Task: estimate the r2SCAN+U+rVV10 result for 2H-BaNiO3 in P63/mmc.
Answer: volume 13.0 Å³/atom
As measured, it has a volume of 13.20 Å³/atom (diffraction).

Q: What does DFT (r2SCAN) give for Rh2CoSn in I4/mmm, no. 139?
A: The volume is 14.7 Å³/atom.

Q: What does r2SCANh give for α-strontium metasilicate in C2/c, no. 15?
A: The volume is 14.8 Å³/atom.
As measured, it has a volume of 14.87 Å³/atom (293 K, diffraction).

Q: What does DFT (r2SCAN) give for Sc2Ti2O7 in Fd-3m?
A: The volume is 10.7 Å³/atom.